2H delafossite silver aluminate / r²SCAN, averaged at 300 K / mean hole mass 2.606 mₑ
InZrS3Cl [P21/m] / r²SCAN+rVV10, averaged at 300 K / mean hole mass 0.75 mₑ
Cd3ZnGe4O12 [I4_1/a] / r²SCAN, averaged at 300 K / mean hole mass 37.09 mₑ
delafossite copper aluminum oxide [R-3m] / r²SCAN, averaged at 300 K / mean hole mass 2.39 mₑ [measured: hole mass = 0.9 m_e (delafossite 3R, single crystal, in the basal plane, 300 K, ARPES)]